Calculated properties

- CdMnSi (space group P4/nmm): OFR2 net magnetization 0.00 μ_B/atom
- Sr2AuAl (space group R3m): DFT-PBEsol atomic volume 34.5 Å³ per atom
- In2CoAu3Sn3 (space group P3m1): vdW-DF2 (remark: not the ground state) net magnetization 0.18 μ_B/atom
- BaSrGe2Se4 (space group P2/m): DFT-r2SCAN bulk modulus 49 GPa
- VMn2Ge (space group P4/mmm), +2.4% (100) biaxial strain: MACE-MPA-0 (machine-learned potential) atomic volume 12.6 Å³ per atom
- Ta4Co3Ir3Al6 (space group Fmm2), ordering with Fmm2 symmetry, 50% of pairs unlike: DFT-PBEsol DOS near E_F (about ±0.4 eV) 0.818 states/eV per atom, spin polarization near the Fermi level -3.95 %, highest spin moment of any atom 0.564 μ_B, energy per atom referenced to the Fmm2-ordered phase with 75% unlike pairs -5.392 meV atom⁻¹
- InAlPAs (space group Pmm2), at 6 GPa: PET-OMAD-S (machine-learned potential) atomic volume 22.3 Å³ per atom
- BaCu3O4 (space group Cmmm): DFT-r2SCAN atomic volume 15.0 Å³ per atom [measured: volume 14.97 Å³/atom (diffraction)]